First-principles data

At the GGA-PBEsol level, cubic Fe₃Ge [Fm3̄m, #225] (ε_biax = -1% in the (110) plane) shows a density of states N(E) averaged over approximately EF ± 0.2 eV of 0.764 states/eV per atom, an average electron speed at the Fermi level of 2.659 10⁵ m/s, a spin polarisation near the Fermi level of -18.98 %, a largest local magnetic moment (spin contribution) of 2.509 μB and an average of the two in-plane principal stresses (tension taken as positive) of -4.456 GPa. When unstrained Fe3Ge (Pm-3m) is measured, the ordered moment is 2.2 μB (for Fe, magnetization and Mossbauer spectroscopy).

At the GGA-PBEsol level, tetragonal Ag₄FeHf₅ [P4/mmm, #123] shows a density of states N(E) averaged over approximately EF ± 0.2 eV of 0.923 states/eV per atom, a spin polarisation near the Fermi level of 6.52 % and a largest local magnetic moment (spin contribution) of 0.592 μB.

According to revTPSS, cubic SnLi₄Sc [F4̄3m, #216] has a density of states N(E) averaged over approximately EF ± 0.2 eV of 0.840 states/eV per atom.

At the HSE level, cubic AuAgTi₆ [Pm3̄, #200] shows a density of states N(E) averaged over approximately EF ± 0.2 eV of 0.522 states/eV per atom.

According to r²SCAN, tetragonal Ni₂GdP₂ [I4/mmm, #139] (-0.8% [100] uniaxial strain) has a density of states N(E) averaged over approximately EF ± 0.2 eV of 0.302 states/eV per atom, a spin polarisation near the Fermi level of 1.32 % and a largest local magnetic moment (spin contribution) of 6.780 μB.

At the SOGGA level, monoclinic NiIrMo [P2₁/m, #11] (ε_biax = -0.5% in the (001) plane) shows a density of states N(E) averaged over approximately EF ± 0.2 eV of 0.762 states/eV per atom.

At the GGA-PBEsol level, hexagonal VTiAs [P6̄2m, #189] shows a density of states N(E) averaged over approximately EF ± 0.2 eV of 0.880 states/eV per atom, a spin polarisation near the Fermi level of -36.28 % and a largest local magnetic moment (spin contribution) of 0.919 μB.

According to r²SCAN, rhombohedral Pb₂TiLiO₆ [R3, #146] (+1.5% [11̄00] uniaxial strain) has a density of states N(E) averaged over approximately EF ± 0.2 eV of 0.273 states/eV per atom, a strain energy of 1.220 meV per atom and a uniaxial stress (tension positive) of 2.189 GPa.

At the r²SCAN level, MnFe2 [Cmcm] shows a density of states N(E) averaged over approximately EF ± 0.2 eV of 1.140 states/eV per atom, a Voigt–Reuss–Hill shear modulus of 189.2 GPa, a VRH-averaged elastic modulus E of 474.6 GPa, a Poisson's ratio (Voigt–Reuss–Hill average) of 0.254, a longitudinal wave velocity of the polycrystalline aggregate of 7.897 km s⁻¹ and an aggregate shear-wave velocity VS of 4.534 km s⁻¹.

According to GGA-PBEsol, cubic Co₄IrZr [F4̄3m, #216] (+1.5% axial strain along [001] at fixed cross-section) has a density of states N(E) averaged over approximately EF ± 0.2 eV of 1.275 states/eV per atom, a spin polarisation near the Fermi level of -64.64 %, a largest local magnetic moment (spin contribution) of 1.463 μB, a spin-orbit-induced magnetic anisotropy energy (positive for an easy axis) of 0.077 meV per atom, an E_MCA/V (easy axis positive) of 0.979 MJ/m³ and a μ_orb of the most magnetic element of 0.060 μB.

At the HSEsol+SOC level, tetragonal LaCaSe₂ [P4/mmm, #123] (ε_biax = +1.5% in the (001) plane) shows a density of states N(E) averaged over approximately EF ± 0.2 eV of 0.254 states/eV per atom, an average electron speed at the Fermi level of 8.877 10⁵ m/s, a strain energy of 6.488 meV per atom and an average of the two in-plane principal stresses (tension taken as positive) of 2.500 GPa.

According to revTPSS, tetragonal Al₄Pd₃AgSr₂ [P4̄m2, #115] has a density of states N(E) averaged over approximately EF ± 0.2 eV of 0.572 states/eV per atom.

At the r²SCAN level, Ti2Co3NiSiGe3 [P1] (+1% uniaxial strain along [100]) shows a density of states N(E) averaged over approximately EF ± 0.2 eV of 0.711 states/eV per atom, a strain energy of 0.973 meV per atom and a uniaxial stress (tension positive) of 2.120 GPa.

At the r²SCAN+rVV10 level, rhombohedral SnSeHBr [R3m, #160] shows a density of states N(E) averaged over approximately EF ± 0.2 eV of 0.431 states/eV per atom and an average electron speed at the Fermi level of 3.046 10⁵ m/s.

At the r²SCAN level, rhombohedral Pt₃CdMgSi [R3m, #160] shows a density of states N(E) averaged over approximately EF ± 0.2 eV of 0.202 states/eV per atom.

According to r²SCAN, tetragonal PdNiBaP₄ [I4̄m2, #119] (-1.5% axial strain along [100] at fixed cross-section) has a density of states N(E) averaged over approximately EF ± 0.2 eV of 0.337 states/eV per atom, a strain energy of 1.316 meV per atom and a uniaxial stress (tension positive) of -1.563 GPa.

According to WC, rhombohedral MoScN₂ [R3̄m, #166] has a density of states N(E) averaged over approximately EF ± 0.2 eV of 0.372 states/eV per atom and an average electron speed at the Fermi level of 5.198 10⁵ m/s.

At the r²SCAN level, orthorhombic Ir₃Mn₂Cr [Amm2, #38] (remark: doubtful: a missing or small moment may come from starting with too little spin, or none) shows a density of states N(E) averaged over approximately EF ± 0.2 eV of 0.816 states/eV per atom.

At the GGA-PBEsol level, cubic Ag₃Hf [Pm3̄m, #221] shows a density of states N(E) averaged over approximately EF ± 0.2 eV of 1.175 states/eV per atom and an average electron speed at the Fermi level of 3.276 10⁵ m/s.

According to LDA, hexagonal PbZr₂P [P6₃/mmc, #194] (remark: doubtful: the average over energy may be far from the value at the Fermi level itself, and can even change the other way) has a density of states N(E) averaged over approximately EF ± 0.2 eV of 0.745 states/eV per atom.

At the BLYP level, tetragonal Co₄SrP₃ [P4/mmm, #123] shows a density of states N(E) averaged over approximately EF ± 0.2 eV of 0.555 states/eV per atom.

According to OFR2, Ta2ZrS2Se4 [P3m1] has a density of states N(E) averaged over approximately EF ± 0.2 eV of 0.630 states/eV per atom.

According to GGA-PBEsol, tetragonal Sn₂Ni₂Sr [I4/mmm, #139] has a density of states N(E) averaged over approximately EF ± 0.2 eV of 0.652 states/eV per atom.

According to LDA, tetragonal Pd₅Mg₂P₂ [P4/mmm, #123] has a density of states N(E) averaged over approximately EF ± 0.2 eV of 0.219 states/eV per atom.

At the HSE level, orthorhombic Pd₃V₄Ti₂ [Fmm2, #42] (shear strain of +3% between the [010] and [001] directions) shows a density of states N(E) averaged over approximately EF ± 0.2 eV of 0.701 states/eV per atom, a strain energy of 3.490 meV per atom and a shearing stress of 2.513 GPa.

According to rev-vdW-DF2, trigonal ZrNb₂SeTe₅ [P3m1, #156] (ε_biax = +2.4% in the (0001) plane) has a density of states N(E) averaged over approximately EF ± 0.2 eV of 0.697 states/eV per atom and an average of the two in-plane principal stresses (tension taken as positive) of 2.367 GPa.

At the OFR2 level, cubic Cu₂Ta [Fd3̄m, #227] (ε_biax = +1.6% in the (110) plane) shows a density of states N(E) averaged over approximately EF ± 0.2 eV of 1.799 states/eV per atom.

At the TM level, χ-Co₃W (alternating spin-up and spin-down (0001) planes) shows a density of states N(E) averaged over approximately EF ± 0.2 eV of 0.965 states/eV per atom and a largest local magnetic moment (spin contribution) of 0.090 μB.

According to GGA-PBEsol, monoclinic CoFe₂Cu₃ [Pm, #6] (at a pressure of 2 GPa) has a density of states N(E) averaged over approximately EF ± 0.2 eV of 0.816 states/eV per atom, a spin polarisation near the Fermi level of -51.65 % and a largest local magnetic moment (spin contribution) of 2.389 μB.

At the GGA-PBEsol level, tetragonal Ni₃Co [I4/mmm, #139] shows a density of states N(E) averaged over approximately EF ± 0.2 eV of 1.353 states/eV per atom, a spin polarisation near the Fermi level of -76.96 % and a largest local magnetic moment (spin contribution) of 1.690 μB. Measurements on Ni3Co (Fm-3m) find an ordered moment of 1.9 μB (for Co, neutron diffraction).

According to r²SCAN, triclinic Nb₂W [P1̄, #2] (lattice parameters set to WMo₂ values) has a density of states N(E) averaged over approximately EF ± 0.2 eV of 0.821 states/eV per atom.

According to GGA-PBEsol, tetragonal CuFe₂Ta₃ [P4/mmm, #123] has a density of states N(E) averaged over approximately EF ± 0.2 eV of 0.784 states/eV per atom, a spin polarisation near the Fermi level of 40.02 % and a largest local magnetic moment (spin contribution) of 1.080 μB.